We ran GGA-PBEsol on 2H-CuInO$_{2}$ (P6$_{3}$/mmc) ((0001)-plane biaxial strain: -3%, cell clamped out of plane) and found that its calculated minimum direct energy gap is 0.923 eV.
We ran HSE06@PBE on Sr$_{2}$AlNbO$_{6}$ (P4/mmm) and found that its calculated minimum direct energy gap is 3.100 eV.
When ordered Cd$_{0.5}$Zn$_{0.5}$WO$_{4}$ (P2) ((100)-plane biaxial strain: +1.6%) is calculated with PBE0, the calculated minimum direct energy gap is 5.000 eV.
We ran r²SCAN on B1 AlN ((111)-plane biaxial strain: +1.6%) and found that its calculated minimum direct energy gap is 6.001 eV. Measurements on AlN (F-43m) find a smallest direct gap of 5.93 eV (film, spectroscopic ellipsometry).
When MoSSe (P3m1) ((0001)-plane biaxial strain: -3%) is calculated with GFN1-xTB (tight binding) (remark: doubtful: it relaxed to a cell whose proportions differ from the given one's by over 8%), the calculated minimum direct energy gap is 0.884 eV.
We ran HSE06+D3(BJ) on CaCl$_{2}$ (Fm-3m) ((001)-plane biaxial strain: +2%) and found that its calculated minimum direct energy gap is 6.172 eV. Experimentally, unstrained CaCl2 (Pnnm) has a band gap of 10.5 eV (single crystal, XPS and quantum yield).
We ran revPBE on ordered AlP$_{0.5}$Sb$_{0.5}$ (R3m) ((0001)-plane biaxial strain: +1.6%, cell clamped out of plane) and found that its calculated minimum direct energy gap is 0.413 eV.
We ran r²SCAN on K$_{2}$LiVS$_{4}$ (Fddd) and found that its calculated minimum direct energy gap is 1.827 eV.
We ran r²SCAN on InGaAlN$_{3}$ (Cc) and found that its calculated minimum direct energy gap is 2.017 eV.
We ran GGA-PBEsol on KH$_{2}$PO$_{3}$S (Cm) ((010)-plane biaxial strain: +0.5%) and found that its calculated minimum direct energy gap is 4.670 eV.
We ran r²SCAN on a 2D sheet of GeBi$_{2}$Te$_{4}$ (isotropic in-plane strain of +1%) and found that its calculated minimum direct energy gap is 0.720 eV.
We ran optB88-vdW on ordered W$_{0.25}$Mo$_{0.75}$Te$_{2}$ (Imm2) and found that its calculated minimum direct energy gap is 0.851 eV.
When GaS (R-3m) is calculated with GW (G0W0 from PBE), the calculated minimum direct energy gap is 2.609 eV. When GaS (3-layer polytype, R-3m) is measured, the band gap is 2.55 eV (film, room-temperature photoluminescence).
When ordered Sn$_{0.25}$Si$_{0.75}$O$_{2}$ (Cmmm) is calculated with GGA-PBE, the calculated minimum direct energy gap is 3.397 eV.
We ran LAK on PbAl2SnO6 (R32) and found that its calculated minimum direct energy gap is 1.442 eV.
We ran HSE06@PBE on AgLiCl$_{2}$ (R-3m) (+0.5% uniaxial deformation along [0001]) and found that its calculated minimum direct energy gap is 4.575 eV.